Calculated properties

compound & space group & case & functional & remark & result & measured \\
\hline
barium strontium cadmium nitride BaSrCd₄N₄ & C2/m, monoclinic & - & GGA-PBEsol & doubtful: it relaxed to a cell whose proportions differ from the given one's by over 8% & heat of formation 0.0 eV per atom & - \\
C₂H₂O₄ & P2₁/c, monoclinic & at a pressure of 2 GPa & MACE-MPA-0+D3(BJ) (machine-learned potential) & doubtful: it relaxed to a cell whose proportions differ from the given one's by over 8%; without LO-TO splitting & highest-frequency Γ mode without LO–TO splitting 2443 cm⁻¹ & - \\
hafnium cobalt nickel silicide HfCoNiSi₂ & I4̄m2, tetragonal & - & GGA-PBEsol & without LO-TO splitting & highest-frequency Γ mode without LO–TO splitting 510 cm⁻¹ & - \\
half-Heusler BiHfIr & - & - & GGA-PBEsol & - & bulk elastic modulus 151 GPa & - \\
scheelite-type CaMoO₄ & I4₁/a, tetragonal & under biaxial strain of +2% in the (001) plane, other dimensions fixed & HSE06 & - & theoretical lowest direct band-gap energy E_dir 4.912 eV & unstrained CaMoO4 (I41/a): band gap = 4.76 eV (single crystal, optical absorption edge) \\
Ba₅SSe₄ & Immm, orthorhombic & +0.8% uniaxial strain parallel to [010] & GGA-PBEsol & - & strain energy E_s 0.604 meV/atom; tension-positive uniaxial stress 0.691 GPa & - \\
BaNaO₆WY & F4̄3m, cubic & - & GGA-PBEsol & - & unit-cell parameter a 8.275 Å; density 6.203 g/cm^3; mean nearest-neighbour distance 2.155 Å & - \\
Hg₅Se₂Te₄Zn & P3m1, trigonal & keeping the Cd₅ZnSe₂Te₄ lattice & PET-OMAD-S (machine-learned potential) & - & lowest zone-center optical phonon frequency (negative if imaginary) 11.45 cm⁻¹ & - \\
Zr-V-W compound ZrV₄W & F4̄3m, cubic & at a pressure of 6 GPa & HSE06 & - & lowest zone-center optical phonon frequency (negative if imaginary) 165.1 cm⁻¹ & - \\
cesium yttrium selenide CsYSe₂ & R3̄m, rhombohedral & keeping the CsLaSe₂ lattice & GGA-PBEsol & - & static dielectric constant 16 & - \\
Ca-Al-La-Ag compound CaAlLaAg & P4mm, tetragonal & - & GGA-PBEsol & - & atomic volume 25 Å^3/atom & - \\
MgIn3 & Pm-3m & - & HSE06 & doubtful & ⟨v_F⟩ 14.01 10⁵ m/s & - \\
Nb-Ni-Cu compound NbNiCu₂ & P4mm, tetragonal & - & r2SCAN-L & - & density of states within about 0.2 eV of the Fermi energy 0.573 states/eV per atom; ⟨v_F⟩ 4.272 10⁵ m/s & - \\
Ni-Cu compound NiCu₃ & Pm3̄m, cubic & keeping the NiPt₃ lattice & r²SCAN & - & largest local spin magnetic moment μ_spin 0.000 Bohr magnetons & - \\
Cs₄MoO₄S₄W & C2, monoclinic & - & GGA-PBEsol & - & bulk elastic modulus 13 GPa & - \\
Lu2SiSe & R-3m & - & GGA-PBEsol & - & lowest zone-center optical phonon frequency (negative if imaginary) 98.26 cm⁻¹; phonon resistivity ρ_ph perpendicular to c at T = 300 K 23.80 μΩ cm; c-axis resistivity due to electron-phonon scattering at 300 K 34.08 μΩ cm; λ_e-ph 0.175; electron mean free path at 300 K 14.02 nm & - \\
LiNbIrIn & F-43m & - & HSEsol & - & theoretical bandgap energy 1.1 eV & - \\
Ag₂BeGeS₄ & I4̄, tetragonal & under +1.12% shear between [110] and [001] & WC & - & theoretical bandgap energy 1.4 eV & - \\
Ti-Ir compound Ti₅Ir & Cmmm, orthorhombic & - & r²SCAN & - & density 7.478 g/cm^3; mean nearest-neighbour distance 2.697 Å; unit-cell parameter a 4.520 Å; unit cell dimension b 9.363 Å; lattice constant c 4.529 Å; average distance from the Ti site to its 8 nearest neighbors 2.759 Å & - \\
Ag2GaAlS4 & I-4 & - & GGA-PBEsol & - & static dielectric constant 9 & - \\
Cd₂SSeTe₂Zn₂ & Pm, monoclinic & - & TPSSh & - & theoretical bandgap energy 0.9 eV & - \\
NbNiSi & P63mc & - & PET-OMat-S (machine-learned potential) & - & elastic stiffness coefficient c44 107.1 GPa; ν_VRH 0.301; isotropic aggregate V_P 6.560 km s⁻¹; polycrystalline transverse sound velocity 3.497 km s⁻¹; θ_D from elastic constants 482.7 K & - \\
V-Cr-Ni compound VCrNi₈ & P4/m, tetragonal & biaxially strained by -1.2% in the (001) plane & SevenNet-0 (machine-learned potential) & - & lowest zone-center optical phonon frequency (negative if imaginary) 143.8 cm⁻¹ & - \\
cubic BaO₃Os & - & at a pressure of 12 GPa & GGA-PBEsol & without LO-TO splitting & highest-frequency Γ mode without LO–TO splitting 693 cm⁻¹ & - \\
AlLaSSe & Pm, monoclinic & - & r²SCAN & - & lowest zone-center optical phonon frequency (negative if imaginary) 121.2 cm⁻¹ & - \\
W-Mo compound WMo₇ & I4/mmm, tetragonal & - & r²SCAN & - & phonon resistivity ρ_ph perpendicular to c at T = 300 K 6.257 μΩ cm; c-axis resistivity due to electron-phonon scattering at 300 K 6.718 μΩ cm; λ_e-ph 0.398; electron mean free path at 300 K 12.33 nm & - \\
chalcopyrite MgP₂Si & I4̄2d, tetragonal & - & GGA-PBEsol & - & elastic stiffness coefficient c33 78.47 GPa; elastic stiffness coefficient c44 50.04 GPa; ν_VRH 0.315; isotropic aggregate V_P 7.188 km s⁻¹; polycrystalline transverse sound velocity 3.739 km s⁻¹; θ_D from elastic constants 453.6 K & - \\
Ti-Mn-Ru compound Ti₂Mn₂Ru & R3̄m, rhombohedral & - & LDA & doubtful: it includes the strain energy of another functional's geometry & heat of formation 0.1 eV per atom & - \\
Ag₂Ga₂S₃Se & R3m, rhombohedral & - & rVV10 & - & heat of formation -0.2 eV per atom & - \\
Al₂Se₄Te & I4/m, tetragonal & under biaxial strain of +2% in the (001) plane, other dimensions fixed & DD-r2SCANH & - & theoretical lowest direct band-gap energy E_dir 2.776 eV & - \\
TaNiCo4 & F-43m & - & EAM (force field) & - & isotropic aggregate V_P 4.963 km s⁻¹; polycrystalline transverse sound velocity 2.463 km s⁻¹; θ_D from elastic constants 357.2 K & - \\
AsLa₆P₃Se₂ & C2, monoclinic & biaxially strained by +2.4% in the (100) plane & HISS+SOC & - & density of states within about 0.4 eV of the Fermi energy 0.275 states/eV per atom; strain energy E_s 12.98 meV/atom; average in-plane normal stress (+ tensile, − compressive) 3.013 GPa & - \\